DFT results

At the DFT (PBEsol) level, Zr3Ru3Si2Ge (P-62m) (P-62m order with 42% unlike pairs) shows a density of states within about 0.4 eV of the Fermi level of 0.500 states/eV per atom and an energy relative to the P-62m order with 50% unlike pairs of -50.81 meV/atom.

At the HISS level, orthorhombic C2H4S2 (Pna21) (at 3 GPa) shows a computed band gap of 3.2 eV.

At the DFT-LDA level, tetragonal CoS (I4/m) shows a density of states within about 0.2 eV of the Fermi level of 0.747 states/eV per atom.

According to r2SCAN meta-GGA, rhombohedral Ti7Mo6 (R-3m) (on the lattice of Ti7Cr6) has a mean distance to the nearest neighbour of 2.499 Å and a mean distance from the Mo site to its 12 nearest neighbours of 2.679 Å.

According to rVV10, orthorhombic C4H3IN2 (Pnma) has a mean electron effective mass of 1.02 m_e.

At the DFT (PBEsol) level, rhombohedral NaScPb2O6 (R3) shows a lowest optical phonon at the zone centre (negative if imaginary) of 120.4 cm⁻¹.

According to DFT (PBEsol), SrAuO2 (C2/m) (-1.5% uniaxial strain along [010]) has an energy relative to the unstrained cell of 1.768 meV/atom and a uniaxial stress, positive in tension of -2.271 GPa.

According to vdW-DF2, orthorhombic Nb8Fe (Fmmm) (at 8 GPa) has a computed band gap of 0.0 eV.

According to PET-OMAD-S (machine-learned potential), Ga4AlP3As2 (Imm2) has a lowest optical phonon at the zone centre (negative if imaginary) of 64.29 cm⁻¹.

According to DFT (PBEsol), monoclinic ScInN2 (Cm) has a formation energy of -0.9 eV/atom.

At the r2SCAN meta-GGA level, cubic Ti3Te (Pm-3n) shows a formation energy of -0.4 eV/atom.

According to optB86b-vdW, tetragonal C8H32N4O16P4 (I-4) (at 2 GPa) has a computed band gap of 5.7 eV.

According to rev-vdW-DF2, tetragonal SrTiO3 (P4mm) has a volume of 12 Å³/atom. Measurements on SrTiO3 (Pm-3m) find a volume of 11.91 Å³/atom (diffraction).

According to r2SCAN meta-GGA, trigonal Ga3PAsSb (P3m1) (+2% uniaxial strain along [0001]) has a mean transverse strain of -0.345 %.

At the HSE06 hybrid DFT level, tetragonal Al2GeS (I-42d) shows a formation energy of -0.5 eV/atom.

At the PET-OMat-S (machine-learned potential) level, trigonal Mg8S5Se2Te (P3m1) shows a formation energy of -1.3 eV/atom.

At the DFT (PBEsol) level, Gd2WO6 (I-42m) shows a density of 7.501 g/cm³, a mean distance to the nearest neighbour of 2.015 Å, a lattice constant a of 4.107 Å, a lattice constant c of 15.60 Å and a mean distance from the W site to its 4 nearest neighbours of 1.788 Å.

At the ωB97X level, C4H8N10O8 (P-1) (-0.8% biaxial strain in the (010) plane) shows a computed smallest direct gap of 8.656 eV.

At the r2SCAN+D4 level, rhombohedral CsNaHgBi (R3m) shows a computed band gap of 0.0 eV.

According to MACE-MPA-0 (machine-learned potential), tetragonal NbOF2 (P4/mmm) has a volume of 17 Å³/atom.

According to HSE06 hybrid DFT, hexagonal Ba2SrCl6 (P-62m) has a bulk modulus of 37 GPa.

At the OFR2 level, ZrCo5 (F-43m) (-3.6% uniaxial strain along [111]) shows a net magnetic moment of 1.1 μB/atom.

According to MACE-MPA-0 (machine-learned potential), monoclinic K2Mn2STeSe (Cm) has a volume of 30 Å³/atom.

At the MACE-MPA-0+D3(BJ) (machine-learned potential) level, cubic CaLu2O4 (Fd-3m) shows a volume of 15 Å³/atom. Experiment gives CaLu2O4 (Pnma) a volume of 13.29 Å³/atom (diffraction).